Simulation summary

Crystal  Symmetry  System  experiment  Theory  Atomic volume [A^3/atom]
Ba2Sr2Se3Te  Pmmm  -  -  DFT (PBEsol)  34.5
GaB4AsSb4  #8  (001)-plane biaxial strain: -2.4%  -  PET-OMAD-S (machine-learned potential)  18.0
Al2Ge2O7  P43212  -  Al2Ge2O7 (C2/c): volume = 11.39 Å³/atom (diffraction)  r2SCAN meta-GGA  10.6
β-gallium sesquioxide  #12  -  volume = 10.44 Å³/atom (273 K, diffraction)  MACE-MPA-0 (machine-learned potential)  10.9